Calculated properties

* SrRh2S6 in #162: r²SCAN mean atomic volume 20.0 Å3/atom
* cubic K3ScF6 in Fm-3m: LDA mean atomic volume 16.6 Å3/atom
* Cd4ZnSe5 in #82: HSE mean atomic volume 27.7 Å3/atom
* Ta in #223: SCAN+rVV10 mean atomic volume 17.9 Å3/atom; vs measured: Ta (P-421m): volume 18.44 Å³/atom (295 K, diffraction)
* TiNb2AlC2 in #194: r²SCAN mean atomic volume 13.1 Å3/atom
* Cu2InO4 in #88: MACE-MPA-0 (machine-learned potential) mean atomic volume 10.8 Å3/atom
* NbTe4 in #124, uniaxial strain ε = +1.5% along [001]: TM mean atomic volume 28.9 Å3/atom; vs measured: unstrained NbTe4 (P4/mcc): volume 28.88 Å³/atom (diffraction)
* GeMg4O5 in I4/mmm: GGA-PBEsol mean atomic volume 10.3 Å3/atom
* SrSn2Se3 in #71, uniaxial strain ε = -2.4% along [010]: HSE mean atomic volume 28.1 Å3/atom
* RuPtPdCu in #216: r²SCAN+rVV10 mean atomic volume 14.3 Å3/atom
* α-Co in #194, FM configuration: LDA mean atomic volume 10.0 Å3/atom; vs measured: Co (P63/mmc): volume 11.07 Å³/atom (diffraction)
* Mg2CuInSe4 in P1, P1 order with 50% unlike pairs: r²SCAN mean atomic volume 25.4 Å3/atom
* Ag3PSe4 in #31, (001)-plane biaxial strain: -1.5%: GGA-PBEsol mean atomic volume 22.9 Å3/atom
* C40 TaSi2 in P6422: GGA-PBEsol mean atomic volume 14.4 Å3/atom; vs measured: volume 14.47 Å³/atom (diffraction)
* AlAgF6 in R-3: GGA-PBEsol mean atomic volume 12.1 Å3/atom
* In2B2As3Sb in #42, under 1 GPa: r²SCAN mean atomic volume 21.4 Å3/atom
* TiMoPdSi3 in #38: GGA-PBEsol mean atomic volume 14.7 Å3/atom
* YTi2BiO6 in #107: GGA-PBEsol mean atomic volume 15.2 Å3/atom
* BaZnPb6 in P4/mmm: HSE mean atomic volume 33.6 Å3/atom
* Ti3Co4 in #139: SevenNet-l3i5 (machine-learned potential) (remark: doubtful: it relaxed to a cell whose proportions differ from the given one's by over 8%) mean atomic volume 12.9 Å3/atom
* Nb5B6 in #65: GGA-PBEsol mean atomic volume 10.6 Å3/atom
* Al2GaSb2As in #107: r²SCAN mean atomic volume 22.0 Å3/atom
* C14H12N2O4 in #2: r²SCAN+D3(BJ) mean atomic volume 9.2 Å3/atom; vs measured: volume 9.71 Å³/atom (173 K, diffraction)
* Pd3Ga7 in #229: TM mean atomic volume 16.6 Å3/atom